crystal	space group	case	lab value	functional	remark	result
tetragonal NbRuAl2	I-4m2, no. 119	(100) slab, thickness t = 5.9 Å	-	rSCAN	doubtful: it includes the strain energy of another functional's geometry	surface energy γ 2.00 J m-2
monoclinic TaVO5	P21/m, no. 11	(010) slab, thickness t = 9.3 Å	-	PBEsol	-	ionization energy 6.38 eV
orthorhombic NiSnO2Cl2	Pmm2, no. 25	neutral oxygen monovacancy (site 2 of 2), 24-atom host supercell, chemical potentials taken from the elemental phases	-	vdW-DF-cx	-	defect formation energy 3.50 eV
trigonal palladium silicide	P31m, no. 157	silver-on-palladium substitution (4-fold site), substitution level 1/18	-	PBEsol	-	lattice parameter along the a axis 6.504 Å; lattice constant c 3.434 Å; average distance from the impurity site to the 4 nearest atoms 2.526 Å; per-atom volume change ΔV/V0 0.652 %
rhombohedral Sn2CGe	R3m, no. 160	-	-	PET-OMat-S (machine-learned potential)	-	elastic stiffness constant C44 31.21 GPa
chalcopyrite zinc tin arsenide	I-42d, no. 122	(110) slab, thickness t = 4.1 Å	bulk ZnSnAs2 (I-42d): band gap = 0.7 eV (polycrystal, thermal gap from Arrhenius slope of high-temperature conductivity)	HSE06	-	computed Eg 1.50 eV
Bi2Te2Se	-	sheet	-	PBE	-	lattice parameter along the a axis 4.349 Å; b-axis length 7.536 Å; ⟨dNN⟩ 3.042 Å; vertical distance between the top and bottom atoms 7.434 Å; average distance from Bi to its 6 nearest neighbors 3.132 Å
trigonal AgPtCu	P3m1, no. 156	-	-	LDA	-	average DOS within approximately ±0.4 eV of the Fermi level 0.373 states/eV per atom
monoclinic ZrSnSe2Te2	Pm, no. 6	sheet, 1 monolayer	-	PBE+D3(BJ)	-	formation energy from the elements -0.53 eV/atom
trigonal ZrSnTe4	P3m1, no. 156	-	-	PBE+D3(BJ)	-	lattice parameter along the a axis 4.003 Å; lattice constant c 13.09 Å
tetragonal bismuth oxysulfide	I4/mmm, no. 139	(101) slab, thickness t = 10.9 Å	-	PBEsol	-	surface energy γ 0.45 J m-2
trigonal Li2SnN2	P-3m1, no. 164	(10-11) slab, thickness t = 7.6 Å	-	PBE	-	ionization energy 3.87 eV
BiSb5Se3Te6	Cm	sheet, 1 layer	-	HSE06@PBE	-	ionization energy 5.22 eV
tetragonal PtCuS2	P4/mmm, no. 123	-	-	r2SCAN	-	mean atomic volume 15.2 Å³/atom
monoclinic Ga2AlAs2Sb	Cm, no. 8	-	-	HSE06+D3(BJ)	-	computed largest spacing between adjacent energy levels near the Fermi level 0.955 eV; computed HOMO-LUMO gap 0.955 eV
trigonal CaH2O2	P-3m1, no. 164	sheet, 2-layer stack	-	optB86b-vdW	-	ionization energy 4.96 eV
orthorhombic niobium(V) oxide	Pmmn, no. 59	(010) slab, thickness t = 19.3 Å	bulk Nb2O5 (phase not stated): band gap = 3.4 eV (approximate)	HSE06@PBE	-	computed Eg 3.22 eV
monoclinic GeSi5N8	Pm, no. 6	-	-	PBE	-	lattice parameter along the a axis 7.721 Å; b-axis length 2.956 Å; lattice constant c 7.745 Å
monoclinic MgCdZn2O4	Pm, no. 6	-	-	SevenNet-0 (machine-learned potential)	-	mean atomic volume 13.4 Å³/atom
alpha-stannous oxide	-	sheet, 3-layer stack	SnO (P4/nmm): optical gap = 4.2 eV (nanostructure, 1 layer, electron energy-loss onset)	revPBE+D3(BJ)	-	computed Eg 0.46 eV
trigonal In2NP	P3m1, no. 156	neutral nitrogen monovacancy, 36-atom host supercell, chemical potentials taken from the elemental phases	-	PET-OMAD-S (machine-learned potential)	-	defect formation energy 0.51 eV
rhombohedral cesium cadmium fluoride	R-3m, no. 166	strontium-on-cesium substitution, at a (111) biaxial strain of +3% (ordered structure's axes), site fraction 1/8	-	HSE06	-	computed largest spacing between adjacent energy levels near the Fermi level 4.613 eV; computed HOMO-LUMO gap 0.000 eV; total magnetization of the cell 1 μB; maximum atom-resolved spin moment 0.053 μB
Cs2Rb	Fmmm	(010) surface, 18.9 Å film	-	PBEsol	-	E_vac − EF 2.06 eV
argutite (germania)	-	(100) slab, thickness t = 11.1 Å	bulk GeO2 (rutile, P42/mnm): band gap = 4.68 eV (10 K, optical absorption)	HSE06@PBE	-	computed Eg 3.74 eV
hexagonal MoSSe	P-6m2, no. 187	neutral selenium monovacancy, periodic cell with 24 atoms	-	PBE+D3(BJ)	-	average outward breathing displacement of the defect's nearest neighbours -0.049 Å; largest atomic shift in the host crystal 0.063 Å
CoAs2	P21/c	-	formation enthalpy = -92.1 kJ/mol	PBEsol	-	formation energy from the elements -0.39 eV/atom
triclinic ZnInAl3	P-1, no. 2	-	-	LDA	-	average DOS within approximately ±0.4 eV of the Fermi level 0.396 states/eV per atom
trigonal HfTi2N3	P-3m1, no. 164	zirconium-on-hafnium substitution, substitution level 1/4	-	RPBE	-	average DOS within approximately ±0.4 eV of the Fermi level 0.378 states/eV per atom
bixbyite indium(III) oxide	Ia-3, no. 206	neutral indium monovacancy (site 2 of 2), O-rich case, periodic cell with 40 atoms	-	MACE-MPA-0 (machine-learned potential)	-	defect formation energy 3.24 eV
alpha-silicon nitride	P31c, no. 159	neutral nitrogen monovacancy (site 4 of 4), periodic cell with 28 atoms	-	PBE	-	average outward breathing displacement of the defect's nearest neighbours -0.077 Å; largest atomic shift in the host crystal 0.077 Å
tetragonal WIrO4	I41md, no. 109	neutral iridium on the tungsten site, periodic cell with 24 atoms	-	PBEsol	-	average DOS within approximately ±0.4 eV of the Fermi level 0.392 states/eV per atom
ZnAlCrS4	Imma	-	-	PBEsol	-	maximum atom-resolved spin moment 2.692 μB